Crystal  Symmetry  System  Functional  Remark  Calculated band gap [eV]  lab value
tetragonal AlB2P2As  I-4m2, no. 119  +2% biaxial strain parallel to (001), zero out-of-plane strain  evGW0@r2SCAN  -  1.64  -
Ti2Sn3S7Se3  P3m1  -  rVV10  doubtful: the gap is so narrow that the bands may be crossed or inverted  0.14  -
tetragonal Al4P3As  P-4m2, no. 115  -  LDA  -  1.28  -
trigonal Pt3Ti2ZrSi3  P3m1, no. 156  biaxial ε∥ = +1%, (0001) plane  PBEsol0  -  2.36  -
rhombohedral W3N2  R-3c, no. 167  -  PBEsol  -  0.00  -
Pb2TeSe6  C2/m  -  M06-SX  -  0.00  -
orthorhombic Rh2Ti  Cmmm, no. 65  -  LDA  -  0.00  -
cubic NiMnTaTi  F-43m, no. 216  -  HSE06  -  0.00  -
ZrMoSe3Te  P3m1  +4.5% shear strain between [1-100] and [0001]  rVV10  -  0.00  -
rhombohedral SnSi7  R3m, no. 160  biaxial ε∥ = -1%, (0001) plane  WC  -  0.00  -
tetragonal Pd2YbSi2  I4/mmm, no. 139  keeping the YbNi2Si2 lattice  r2SCAN+rVV10  -  0.00  unstrained Pd2YbSi2 (ThCr2Si2 type, I4/mmm): band gap 0 eV (a metal, no gap)
tetragonal Mg5S2Te3  I-4m2, no. 119  +1.8% shear, axes [110] and [001]  HSE12  -  3.41  -
trigonal GaBNP  P3m1, no. 156  P = 2 GPa  HSE06  -  1.49  -
xenotime YPO4  I41/amd  -  HSE03  -  7.54  optical gap 8.55 eV (powder, 7 K, exciton peak in VUV luminescence excitation spectrum)
BaSrCuGa  R3m  -  r2SCAN  -  0.00  -
monoclinic MoSnS4  Cm, no. 8  +4.5% biaxial strain parallel to (100), zero out-of-plane strain  HSE06  -  0.00  -
MgLa2  Cmcm  -  r2SCAN+D3(BJ)  -  0.00  -
monoclinic vanadium(V) sulfide  P2_1/m, no. 11  biaxial ε∥ = -0.5%, (001) plane  TPSSh  -  0.25  -
antiperovskite SnCa3O  Pm-3m, no. 221  +2.25% biaxial strain parallel to (110), zero out-of-plane strain  HSE06  -  0.39  -
ZnSe  R3m  +1% biaxial strain in the (0001) plane  HSE06  -  2.28  unstrained ZnSe (F-43m): band gap 2.71 eV (298 K)
monoclinic NbOCl2Br  C2/m, no. 12  P = 4 GPa  HSE06+D3(BJ)  -  3.04  -
orthorhombic Al2B3As3Sb2  Imm2, no. 44  P = 8 GPa  PBEsol  -  0.00  -
Cs2SeS2  Cmc21  -  r2SCAN  -  1.44  -
rhombohedral InCu2TlCl6  R-3, no. 148  P = 2 GPa  SCAN0  -  4.10  -